Compound	Symmetry	System	experiment	Method	Ionization energy [eV]
beta-Sn3N4	P63/m	(0001) surface, 8.6 Å film	Sn3N4 (Fd-3m): ionisation energy = 5.9 eV (film)	GGA-PBEsol	5.78